Simulation summary

Crystal, Symmetry, System, Functional, Result, experiment
CuAu-I-type IrMn, -, -1.2% equibiaxial strain in (110), PBE, unit cell dimension a 2.705 Å; c lattice constant 3.567 Å; mass density 15.72 g/cm3; nearest-neighbor distance averaged over all atoms 2.601 Å; shortest bond length from Mn to its first coordination sphere 2.601 Å; distance from Mn to its farthest first-shell neighbor 2.705 Å, "unstrained IrMn (P4/mmm): a = 2.726, c = 3.643 Å (diffraction)"
C2N2Se2Sr, C2/c, "-3.6% [001] uniaxial strain, lateral dimensions fixed", HSE06@PBE, calculated Eg 4.17 eV, -